Calculated properties

Crystal	Symmetry	System	Method	Remark	Result	measured
tetragonal AlCa$_2$LiH$_2$	P$\bar{4}$m2	-	r2SCAN meta-GGA	-	volume 19.7 A^3/atom	-
monoclinic Nb$_2$O$_4$IBr	Pm	-	r2SCAN+rVV10	-	volume 18.3 A^3/atom	-
orthorhombic NiY$_2$Te$_6$	Amm2	-	r2SCAN+rVV10	-	solar absorptivity of a planar surface 41 %; plasmonic figure of merit −ε′/ε″ at 633 nm 0.02; optical reflectivity at a wavelength of 633 nm 51 %	-
orthorhombic SnYSi	Cmcm	-	r2SCAN meta-GGA	-	volumetric mass density 5.60 g/cc; energy above the convex hull of competing phases 41 meV/atom; cohesive energy (E$_{coh}$) 4.62 eV atom⁻¹; DOS(E$_F$) 0.40 per eV per atom	-
ScIrGe	Pnma	-	DFT (PBEsol)	-	ρ(300 K) 86.8 μΩ-cm	-
Hg5P2Cl4	I-4	-	r2SCAN+rVV10	-	theoretical band gap 2.70 eV	-
K2UZrO6	Fm-3m	-	DFT-LDA	-	high-frequency dielectric constant 5.01; frequency of the lowest Γ-point optical mode 24 cm-1; max. Gamma-point phonon frequency (incl. LO/TO splitting) 854 cm-1; average polar-mode frequency ⟨ω⟩ 207 cm-1	-
orthorhombic CuPtBa$_2$P$_2$	Pmm2	-	DFT (PBEsol)	-	formation energy per atom -0.94 eV atom⁻¹	-
monoclinic Zr$_3$Sc$_2$Se$_6$	C2/m	-	the learned potential PET-MAD, at its own relaxed structure and not DFT's	-	relaxed volume (MLIP only) 21.41 A^3/atom; formation energy ΔE$_f$ predicted by a machine-learned interatomic potential (MLIP) for its own relaxed structure -1.660 eV atom⁻¹; energy relative to competing phases after MLIP-only relaxation 95 meV/atom	-
Y2C2HCl	Cm	-	r2SCAN+rVV10, harmonic	-	lowest optical phonon frequency ω$_{opt}$(Γ) in r2SCAN (< 0 if imaginary) 99 cm-1; ω$_{max}$(Γ) (r2SCAN, no LO-TO splitting) 1511 cm-1; min. cell-doubling phonon freq. (r2SCAN, imaginary as negative) 39 cm-1; largest imaginary phonon frequency (r2SCAN, given as negative, 0 if none) 0 cm-1; maximum phonon frequency (r2SCAN) 1511 cm-1; r²SCAN mean phonon frequency 422 cm-1	-
rhombohedral Sc$_2$SbTe$_2$	R$\bar{3}$m	-	r2SCAN+rVV10	-	volumetric mass density 5.32 g/cc; energy above the convex hull of competing phases 147 meV/atom; cohesive energy (E$_{coh}$) 4.36 eV atom⁻¹; DOS(E$_F$) 0.28 per eV per atom	-
RhAsO	Pca21	-	DFT (PBE)	-	volume 13.6 A^3/atom	-
trigonal Sn$_4$Rh	P3$_1$21	-	r2SCAN, for the best-conducting or the mean polarisation	above a zero of ε1 at 0.31 eV that is too damped to count	lowest plasmon excitation energy (polarization-averaged or polarized along the best-conducting direction) 14.29 eV	-
tetragonal Bi$_3$PtNi$_2$Sc$_3$	I$\bar{4}$m2	-	HSE06 hybrid DFT	-	theoretical smallest direct gap 0.31 eV	-
alpha-KHF$_2$	I4/mcm	-	r2SCAN+rVV10	-	volume 12.9 A^3/atom	volume 13.68 Å³/atom (diffraction)
monoclinic Cu$_3$TlS$_2$	C2/m	-	r2SCAN meta-GGA	-	volumetric mass density 7.07 g/cc; energy above the convex hull of competing phases 9 meV/atom; cohesive energy (E$_{coh}$) 3.57 eV atom⁻¹	-
orthorhombic CrBaTe$_2$	Cmcm	-	r2SCAN+rVV10	-	volumetric mass density 5.36 g/cc; cohesive energy (E$_{coh}$) 3.89 eV atom⁻¹	-
PdZnAs	F-43m	-	r2SCAN meta-GGA	-	magnetic moment per atom 0.00 μ_B/atom	-
tetragonal VTaH$_4$	I4$_1$/amd	-	r2SCAN meta-GGA	-	largest local moment 1.15 μB; net magnetization 0.00 T; absolute value of the spin polarization at E$_F$ 0.0 %; energy by which FM order is favored over the best competing order -21.1 meV per magnetic atom	-
orthorhombic BeNa$_2$Cl$_4$	Pna2$_1$	-	r2SCAN meta-GGA	-	high-frequency dielectric constant 2.39; frequency of the lowest Γ-point optical mode 29 cm-1; max. Gamma-point phonon frequency (incl. LO/TO splitting) 606 cm-1	-
CsInO2	I-42d	-	GW (G₀W₀@r2SCAN)	-	theoretical band gap 3.91 eV	-
tetragonal In$_4$Cu$_4$K	I4/m	element: K	a learned potential, harmonic, on a structure that the potential relaxed and DFT didn't	-	minimum optical mode frequency at Γ from a machine-learning force field (MLFF, imaginary modes negative) 47 cm-1; highest Γ-point phonon frequency without LO-TO splitting (machine-learning potential) 217 cm-1; MLIP-predicted frequency of the softest cell-doubling mode (negative for an unstable mode) 19 cm-1; imaginary soft-mode frequency from an ML potential (most negative value, 0 if none) 0 cm-1; MLIP maximum phonon frequency 232 cm-1; average vibrational frequency calculated with a machine-learned force field 113 cm-1	-
monoclinic TiO$_2$	C2/m	-	DFT (PBEsol)	-	ε$_s$ 158.8	TiO2 (phase not stated): static permittivity 85 (ceramic, 298 K)
ilmenite-type TlSbO3	R-3	-	r2SCAN+rVV10	-	electron DOS mass 4.17 m_e; m*$_e$ along the lightest axis 1.10 m_e; heaviest principal electron mass 2.41 m_e; interband spacing to the next-higher band at the electron band edge 2.10 eV; hole density-of-states effective mass 0.86 m_e; hole effective mass in the lightest direction 0.70 m_e	-
monoclinic ThSe$_2$Cl$_2$	C2/m	-	r2SCAN+rVV10, averaged at 300 K	-	average hole effective mass 1.32 m_e	-
orthorhombic MnMgSeS	Pmm2	-	HSE06 hybrid DFT	-	theoretical band gap 3.40 eV	-
hexagonal Tc$_3$YB$_2$	P6/mmm	-	r2SCAN meta-GGA	-	largest local moment 0.56 μB; net magnetization 0.00 T; absolute value of the spin polarization at E$_F$ 0.0 %; energy by which FM order is favored over the best competing order -22 meV per magnetic atom	-
trigonal ScBaKF$_6$	P3	-	r2SCAN meta-GGA	-	high-frequency dielectric constant 2.34; frequency of the lowest Γ-point optical mode 82 cm-1; max. Gamma-point phonon frequency (incl. LO/TO splitting) 569 cm-1; average polar-mode frequency ⟨ω⟩ 137 cm-1	-
tetragonal TlNaSe$_2$	I$\bar{4}$2d	-	HSE06 hybrid DFT	-	theoretical smallest direct gap 1.50 eV	-
orthorhombic PbCaBr$_4$	P2$_1$2$_1$2	-	r2SCAN, averaged at 300 K	-	average hole effective mass 1.28 m_e	-
orthorhombic NiW$_2$Ti$_3$Si$_3$	Amm2	-	r2SCAN with spin-orbit coupling	-	average band spin splitting at the Fermi energy calculated with r2SCAN 78 meV	-
α-PbCsCl$_3$	-	-	r2SCAN, of the electrons alone	-	birefringence magnitude 0.000; index of refraction 1.903	-